BaBe(PO₄)F (Cc, monoclinic) was studied in r2SCAN meta-GGA, where its calculated smallest direct gap equals 7.29 eV.
Within r2SCAN+U, CaCo₄O₅ (C2/m, monoclinic) is found to have a largest atomic magnetic moment of 2.58 Bohr magnetons, a μ_0M_s of 0.00 T and an energy advantage of parallel spin alignment over the best alternative arrangement of -43 meV per magnetic atom.
Li₂Fe₃VO₈ (Imm2, orthorhombic) was studied in HSE06 hybrid DFT, where its largest atomic magnetic moment equals 3.83 Bohr magnetons, its μ_0M_s equals 0.41 T and its energy advantage of parallel spin alignment over the best alternative arrangement equals -225 meV per magnetic atom.
Within BEEF-vdW against the same mixture, NbB₃ (C2/m, monoclinic) (compare: mixture) is found to have a ΔE vs. competing-phase mixture (BEEF-vdW) of 47 meV atom⁻¹.
Within r2SCAN+rVV10, ZrNI (P2₁/m, monoclinic) is found to have a heat of formation of -1.65 eV/atom.
Ti₃MnOs₃Ir (R3̄m, rhombohedral) was studied in r2SCAN meta-GGA, where its density equals 13.86 g cm⁻³, its energy of cohesion equals 6.77 eV/atom and its density of states at the Fermi level equals 0.30 per eV per atom.
Within r2SCAN meta-GGA, InAlTe₃ (Cm, monoclinic) is found to have a density of 4.36 g cm⁻³ and an energy of cohesion of 3.05 eV/atom.
RbMgSb (P6₃/mmc, hexagonal) was studied in HSEsol, where its calculated smallest direct gap equals 1.47 eV and its density equals 3.52 g cm⁻³.
Within DFT (PBE), PdNpTe (P6₃/mmc, hexagonal) is found to have a largest atomic magnetic moment of 4.17 Bohr magnetons, a μ_0M_s of 0.81 T, a magnitude of the spin polarization at the Fermi level of 56 % and an energy advantage of parallel spin alignment over the best alternative arrangement of 24.9 meV per magnetic atom.
CsMn4Cl9 (I41/a) was studied in r2SCAN+U+rVV10, where its net magnetic moment μ equals 0.00 μB per atom.
α-NaAlO₂ was studied in r2SCAN meta-GGA, where its atomic volume equals 9.3 Å³/atom.
K₂CuSbSe₄ (C2, monoclinic) was studied in r2SCAN+rVV10, where its heat of formation equals -0.68 eV/atom.
Zr₈N₅ (Pm, monoclinic) was studied in r2SCAN meta-GGA, where its net magnetic moment μ equals 0.00 μB per atom.
BaAl2Se4 (I422) was studied in r2SCAN meta-GGA, where its atomic volume equals 29.2 Å³/atom.
Within r2SCAN meta-GGA, K2PdBi2 (Cmmm) is found to have a heat of formation of -0.37 eV/atom.
Within HSE06 hybrid DFT, NaHfON (R3̄m, rhombohedral) is found to have a calculated electronic band gap of 4.79 eV.
Within r2SCAN meta-GGA, BaMnRuP₂ (P4/nmm, tetragonal) is found to have a calculated electronic band gap of 0.00 eV.
HoPt₂Ge₂ (P2₁/c, monoclinic) was studied in DFT (PBE), where its heat of formation equals -0.86 eV/atom.
Cs₂KPbF₆ (Fm3̄m, cubic) was studied in HSE06 hybrid DFT, where its calculated smallest direct gap equals 1.55 eV.
As measured, Mn5O8 (C2/m) has a volume of 10.42 Å³/atom (diffraction). Within PBE+U, Mn₅O₈ (C2/m, monoclinic) is found to have an atomic volume of 11.1 Å³/atom.
EuB2O3F2 (P31m) was studied in PBE0, where its electronic band gap at the PBE0 level equals 5.66 eV.
Within r2SCAN meta-GGA, Li₂PdSn (F4̄3m, cubic) is found to have an atomic volume of 15.9 Å³/atom.
Ca2CuZn2SbAs2 (P63/mmc) was studied in HSE06 hybrid DFT, where its atomic volume equals 22.3 Å³/atom.
Within the RPA on formation and cohesion (on PBEsol's orbitals), PtRhTe2 (R3m) is found to have a RPA formation energy of -0.22 eV/atom.